formula & symmetry & system & theory & remark & result & experiment \\
\hline
CsRaBiTeO6 & R-3m, no. 166 & - & DFT (PBEsol) & - & formation energy -1.66 eV per atom & - \\
Ba14Ag14Sb13N & P3 & - & HSEsol & - & average volume per atom 30.1 Å³ per atom & - \\
celestine (SrSO4) & - & - & hybrid DFT (HSE06) & - & average volume per atom 13.1 Å³ per atom & volume = 12.79 Å³/atom (diffraction) \\
GdBi18Sb5Se36 & Pm, no. 6 & - & r2SCAN+rVV10 & - & density 6.98 g/cc; energy relative to competing phases 24 meV per atom; cohesive energy per atom 3.14 eV per atom & - \\
SrCa2N2(310) surface & Pbcn, no. 60 & - & r2SCAN+U & - & surface energy σ 0.89 J/m^2 & - \\
Cu(NO3)2 & P-1 & - & r2SCAN+U+rVV10 & - & modulus of rigidity 7 GPa; E 18 GPa & - \\
AgCu4ZnO8 & C2/m, no. 12 & - & DFT (r2SCAN) & - & magnetic moment 0.00 μB per atom & - \\
Ba9Pd6N2 & R-3 & - & DFT (r2SCAN) & - & density 6.06 g/cc; cohesive energy per atom 3.63 eV per atom & - \\
BaCHF2 & P-1, no. 2 & - & hybrid DFT (HSE06) & - & computed minimum direct energy gap 4.99 eV; computed band gap in the presence of spin-orbit coupling 4.99 eV & - \\
MnNi2In2(0001) surface & P-3m1, no. 164 & - & DFT (r2SCAN) & - & E_vac − EF 4.17 eV & - \\
TlAgMgCdSe4 & Pc, no. 7 & neutral Tl vacancy & DFT (r2SCAN) & - & ΔM_tot per vacancy 1 μ_B & - \\
KNaTe & Pnma, no. 62 & Sb-for-Te substitution & r2SCAN+rVV10, against HSE06's band edges & - & donor ionisation energy (EC − ED) 2.49 eV; acceptor transition level of the dopant relative to the valence-band maximum 1.46 eV; depth of the defect's deepest level from the nearer band edge 1.43 eV & - \\
α-Ge3N4 & - & ion: Cu, by: interstitial, directions: 1 & a search for hops corrected in HSE06 (with a learned potential, which alone relaxed some or all structures) & here with no correction for the supercell's size & Em (Cu_i, lowest-barrier path, HSE06) 3.68 eV & - \\
In9Sn7OTe15(02-21) surface & R3m, no. 160 & - & DFT (r2SCAN) & on the In4Sn4Te7 side of (02−21), O next to In, H to O & adsorption energy ΔE_ads of H2O dissociated into neighboring fragments, calculated with r2SCAN -1.01 eV & - \\
ScGe & Cmcm & - & DFT (r2SCAN) & - & bulk modulus K 79 GPa & - \\
NiTe3 & P-3m1 & (01-12) surface, no spin & r2SCAN+rVV10 & - & surface energy σ 0.37 J/m^2 & - \\
LaNi2Al3(100) surface & Cmcm, no. 63 & no spin & DFT (r2SCAN) & - & E_vac − EF 2.98 eV & - \\
ZnAl2SnAs4 & I-4, no. 82 & - & DFT (r2SCAN) & - & bulk modulus K 69 GPa & - \\
Ce2Ir3Al9 & Cmcm, no. 63 & - & r2SCAN, from the Fermi surface & - & direction-averaged plasma frequency 1.90 eV & - \\
Cs10Ag5MnTa4Te20 & Fddd, no. 70 & - & r2SCAN+rVV10 & - & average volume per atom 39.8 Å³ per atom & - \\
CuAl5Te8 & C2 & - & r2SCAN+rVV10 & - & formation energy -0.49 eV per atom & - \\
Li6MgTe4(110) surface & Cmcm, no. 63 & against: InP & band alignment (HSE06, as a correction to r2SCAN+rVV10) & from the mean of two faces 0.5 eV apart & E_CBM − E_CBM(InP) for the most stable facet in HSE06 2.13 eV; hole barrier height Φh from InP (HSE06, most stable facet) -0.31 eV; minimum band offset relative to InP (HSE06) -0.31 eV & - \\
Pb3HfO8 & Cmmm & - & hybrid DFT (HSE06) & - & magnetic moment 0.00 μB per atom & - \\
Li2BaGeTe4 & I-42m, no. 121 & - & HSE06+D3 & - & magnetic moment 0.00 μB per atom & - \\
K(H2S)(SeH) & Cm, no. 8 & - & hybrid DFT (HSE06) & - & computed band gap Eg 4.21 eV & - \\
TlCaB5O10 & P21/c, no. 14 & - & DFT (r2SCAN) & - & bulk modulus K 128 GPa & - \\
SrCaAlTaO6(110) surface & F-43m, no. 216 & - & DFT (r2SCAN) & - & surface energy σ 1.64 J/m^2 & - \\
InP4O11 & P-1 & - & r2SCAN+rVV10 & - & magnetic moment 0.00 μB per atom & - \\
Fe5Pt4 & I4/mmm, no. 139 & - & DFT (r2SCAN) & - & density 14.18 g/cc; energy relative to competing phases 61 meV per atom; cohesive energy per atom 5.37 eV per atom; electronic density of states at the Fermi level N(EF) 0.59 per eV per atom & - \\
In34GaBi33O(001) surface & P1, no. 1 & - & DFT (r2SCAN) & - & surface energy σ 0.15 J/m^2 & - \\
BiHf17Sn6O48 & P2, no. 3 & - & DFT (r2SCAN) & - & computed band gap Eg 1.04 eV & - \\
La3GaHf5Se3S10 & C2/m & - & DFT (PBEsol) & - & magnetic moment 0.00 μB per atom & - \\